- Sr2CoMoO6 in I4/m: r2SCAN formation energy per atom -2.56 eV per atom; vs observed: formation enthalpy -2423 kJ/mol (powder, 298.15 K, drop solution calorimetry)
- Ca₂Cr₃O₈ in C2/m: r2SCAN (remark: doubtful: it includes the strain energy of another functional's geometry) formation energy per atom -2.55 eV per atom
- TiNb2Ru6Al3 in Immm: r2SCAN formation energy per atom -0.79 eV per atom
- BaNiGa₂ in R3̄m: r2SCAN formation energy per atom -0.43 eV per atom